With PBE, we obtain for Zr2CSi (space group Pmmn) (at 12 GPa) a mean density of states in a window of roughly ±0.2 eV centred on E_F of 0.270 states/eV per atom. With PW91, we obtain for trigonal AlCdCaSi₂ (space group P3m1, #156) (on the lattice of SrCdAlSi2) a mean density of states in a window of roughly ±0.2 eV centred on E_F of 0.385 states/eV per atom. Calculations on hexagonal SnAlAu₂ (space group P-6m2, #187) (-1.5% uniaxial strain along [0001]) with SCAN yield a mean density of states in a window of roughly ±0.2 eV centred on E_F of 0.268 states/eV per atom, an average Fermi velocity of 11.42 10⁵ m/s, a strain energy of 2.411 meV/atom and a σ (uniaxial, tension positive) of -2.319 GPa. Calculations on orthorhombic Cr₂BiTlO₆ (space group Pmm2, #25) with r2SCAN yield a mean density of states in a window of roughly ±0.2 eV centred on E_F of 0.338 states/eV per atom, a spin polarisation in the vicinity of the Fermi level of 100 % and a maximum local spin moment of 2.165 μ_B. With PBEsol, we obtain for monoclinic ordered Ti₀.₅Hf₀.₅GeSi (space group C2, #5) (on the lattice of TiTaGe2Si2) a mean density of states in a window of roughly ±0.2 eV centred on E_F of 0.331 states/eV per atom. With WC, we obtain for tetragonal PbBi₂Ca (space group P4/mmm, #123) (-0.5% uniaxial strain along [100]) a mean density of states in a window of roughly ±0.2 eV centred on E_F of 0.585 states/eV per atom and an average Fermi velocity of 6.810 10⁵ m/s. Calculations on tetragonal TlPd₅As (space group P4/mmm, #123) (+2% uniaxial strain along [100]) with r2SCAN yield a mean density of states in a window of roughly ±0.2 eV centred on E_F of 0.161 states/eV per atom, a strain energy of 1.935 meV/atom and a σ (uniaxial, tension positive) of 1.943 GPa. Calculations on hexagonal AsTe (space group P6₃/mmc, #194) (started as wurtzite) with r2SCAN+D3(BJ) (remark: doubtful) yield a mean density of states in a window of roughly ±0.2 eV centred on E_F of 0.532 states/eV per atom. Calculations on WC-type molybdenum phosphide (-2.4% biaxial strain in the (0001) plane) with optB88-vdW yield a mean density of states in a window of roughly ±0.2 eV centred on E_F of 0.371 states/eV per atom, an average Fermi velocity of 6.451 10⁵ m/s, a strain energy of 19.27 meV/atom and a ⟨σ_∥⟩ (tension positive) of -9.194 GPa. Calculations on Nb6AlSb (space group Pm-3) (+1.5% uniaxial strain along [111]) with PBEsol yield a mean density of states in a window of roughly ±0.2 eV centred on E_F of 1.313 states/eV per atom, a strain energy of 1.377 meV/atom and a σ (uniaxial, tension positive) of 1.762 GPa. With r2SCAN, we obtain for FeCo2Ni4Au (space group Pmm2) a mean density of states in a window of roughly ±0.2 eV centred on E_F of 0.634 states/eV per atom, a spin polarisation in the vicinity of the Fermi level of -55.70 % and a maximum local spin moment of 3.006 μ_B. Calculations on cubic InPt₄Pr (space group F-43m, #216) (+1.5% biaxial strain in the (001) plane, other dimensions held) with PBEsol yield a mean density of states in a window of roughly ±0.2 eV centred on E_F of 1.755 states/eV per atom, a spin polarisation in the vicinity of the Fermi level of 72.63 %, a maximum local spin moment of 1.856 μ_B, a strain energy of 9.353 meV/atom and a ⟨σ_∥⟩ (tension positive) of 5.351 GPa. Calculations on TiCr3Al2C2 (space group P3m1) with LDA yield a mean density of states in a window of roughly ±0.2 eV centred on E_F of 0.592 states/eV per atom. With PBEsol, we obtain for hexagonal Cu₅Ca (space group P6/mmm, #191) (+1% biaxial strain in the (11-20) plane, other dimensions held) a mean density of states in a window of roughly ±0.2 eV centred on E_F of 0.431 states/eV per atom and a strain energy of 0.980 meV/atom. With LDA, we obtain for TiAl (space group Pm-3m) (on the lattice of TiCu) a mean density of states in a window of roughly ±0.2 eV centred on E_F of 0.977 states/eV per atom and an average Fermi velocity of 3.008 10⁵ m/s. Calculations on delafossite CoPdO₂ (at 3 GPa) with PBE yield a mean density of states in a window of roughly ±0.2 eV centred on E_F of 0.191 states/eV per atom and an average Fermi velocity of 4.474 10⁵ m/s. Calculations on eta-Sn₄Au (space group Ccce, #68) with PBE+D3(BJ) yield a mean density of states in a window of roughly ±0.2 eV centred on E_F of 0.432 states/eV per atom. As measured, unstrained Ni (Fm-3m) has an ordered moment of 0.6 μB (for Ni, reduced to saturation at 0 K). Calculations on hcp nickel (space group P6₃/mmc, #194) (-0.8% uniaxial strain along [1-100]) with PBEsol yield a mean density of states in a window of roughly ±0.2 eV centred on E_F of 1.981 states/eV per atom, a spin polarisation in the vicinity of the Fermi level of -83.08 %, a maximum local spin moment of 0.642 μ_B, a strain energy of 0.596 meV/atom and a σ (uniaxial, tension positive) of -2.312 GPa. Calculations on hexagonal Ti₃SeS₂ (space group P-6m2, #187) (-1% uniaxial strain along [0001]) with rSCAN (remark: doubtful) yield a mean density of states in a window of roughly ±0.2 eV centred on E_F of 0.195 states/eV per atom. With SCAN, we obtain for TiNbRu4IrAl3 (space group Amm2) (-2.25% biaxial strain in the (100) plane) (remark: doubtful) a mean density of states in a window of roughly ±0.2 eV centred on E_F of 0.360 states/eV per atom. With PBEsol, we obtain for L11 CuNi (remark: doubtful) a mean density of states in a window of roughly ±0.2 eV centred on E_F of 0.842 states/eV per atom and a spin polarisation in the vicinity of the Fermi level of -28.69 %. With WC, we obtain for cubic Al₂NiLi (space group Fm-3m, #225) a mean density of states in a window of roughly ±0.2 eV centred on E_F of 0.248 states/eV per atom and an average Fermi velocity of 9.333 10⁵ m/s. With LDA, we obtain for hexagonal titanium disulfide (space group P6₃/mmc, #194) (remark: doubtful) a mean density of states in a window of roughly ±0.2 eV centred on E_F of 0.343 states/eV per atom. With r2SCAN, we obtain for Hg3Sb (space group Pmm2) (on the lattice of Ag3Sb) a mean density of states in a window of roughly ±0.2 eV centred on E_F of 0.400 states/eV per atom. With LDA, we obtain for orthorhombic NiTiSi₄ (space group Amm2, #38) (at 2 GPa) a mean density of states in a window of roughly ±0.2 eV centred on E_F of 0.559 states/eV per atom. Calculations on hexagonal Ag2O (space group P-3m1) (+4.5% biaxial strain in the (0001) plane) with r2SCAN yield a mean density of states in a window of roughly ±0.2 eV centred on E_F of 0.520 states/eV per atom, an average Fermi velocity of 3.967 10⁵ m/s, a strain energy of 8.681 meV/atom and a ⟨σ_∥⟩ (tension positive) of 2.216 GPa. With revTPSS, we obtain for orthorhombic BiTaK₂O₆ (space group Amm2, #38) a mean density of states in a window of roughly ±0.2 eV centred on E_F of 0.224 states/eV per atom. With PBE, we obtain for orthorhombic AlCuNi (space group Imm2, #44) a mean density of states in a window of roughly ±0.2 eV centred on E_F of 0.474 states/eV per atom and an average Fermi velocity of 6.218 10⁵ m/s. Calculations on tetragonal ZnSn₂CaSe₄ (space group P4mm, #99) (at 4 GPa) with WC yield a mean density of states in a window of roughly ±0.2 eV centred on E_F of 0.216 states/eV per atom. Calculations on RbAu5 (space group P6/mmm) (+1.8% shear strain between [1-100] and [11-20]) with r2SCAN+D4 yield a mean density of states in a window of roughly ±0.2 eV centred on E_F of 0.211 states/eV per atom. With LDA, we obtain for monoclinic Al₅In₂ (space group C2/m, #12) (+1% biaxial strain in the (100) plane, other dimensions held) a mean density of states in a window of roughly ±0.2 eV centred on E_F of 0.394 states/eV per atom, a strain energy of 1.130 meV/atom and a ⟨σ_∥⟩ (tension positive) of 1.203 GPa. With PBE, we obtain for cubic InLi (space group Pm-3m, #221) (remark: doubtful) a mean density of states in a window of roughly ±0.2 eV centred on E_F of 0.310 states/eV per atom.